Al7Pt in P-1, triclinic by EAM (force field) (remark: without LO-TO splitting) -> highest-frequency Γ mode without LO–TO splitting 324 cm⁻¹
ZrPt6Si4 in P-6m2 by DFT (PBEsol) (remark: without LO-TO splitting) -> highest-frequency Γ mode without LO–TO splitting 452 cm⁻¹
FS2Ta in Imma, orthorhombic by SevenNet-0 (machine-learned potential) (remark: without LO-TO splitting) -> highest-frequency Γ mode without LO–TO splitting 575 cm⁻¹
stannite-type Cu2Se4SnZn by vdW-DF-C09 (remark: without LO-TO splitting) -> highest-frequency Γ mode without LO–TO splitting 225 cm⁻¹ [measured: Cu2Se4SnZn (I-4): highest zone-centre phonon = 236 cm⁻¹ (powder, Raman)]
GaHg3Sr in I4mm, tetragonal by r2SCAN meta-GGA (remark: without LO-TO splitting) -> highest-frequency Γ mode without LO–TO splitting 172 cm⁻¹
zinc-blende AlP, +1.2% uniaxial strain along [111] by DFT-LDA (remark: without LO-TO splitting) -> highest-frequency Γ mode without LO–TO splitting 438 cm⁻¹ [measured: unstrained AlP (zincblende, F-43m): zone-centre TO phonon = 439.4 cm⁻¹ (single crystal)]
CdInTi10 in C2/m, monoclinic, -1% uniaxial strain along [100] by r2SCAN meta-GGA (remark: without LO-TO splitting) -> highest-frequency Γ mode without LO–TO splitting 264 cm⁻¹
ordered CdS0.2Te0.8 in I-4, tetragonal by PET-OMat-S (machine-learned potential) (remark: without LO-TO splitting) -> highest-frequency Γ mode without LO–TO splitting 235 cm⁻¹
Ag2CdGeSeTe3 in Cm, monoclinic by DFT (PBEsol) (remark: without LO-TO splitting) -> highest-frequency Γ mode without LO–TO splitting 235 cm⁻¹
Ga2InP3 in Cmc21, orthorhombic, -1.2% biaxial strain in the (100) plane by DFT (PBEsol) (remark: without LO-TO splitting) -> highest-frequency Γ mode without LO–TO splitting 389 cm⁻¹
CdZnSi2P4 in I-4 by DFT (PBEsol) (remark: without LO-TO splitting) -> highest-frequency Γ mode without LO–TO splitting 484 cm⁻¹
TaAlB4 in P6/mmm by MACE-MPA-0 (machine-learned potential) (remark: without LO-TO splitting) -> highest-frequency Γ mode without LO–TO splitting 816 cm⁻¹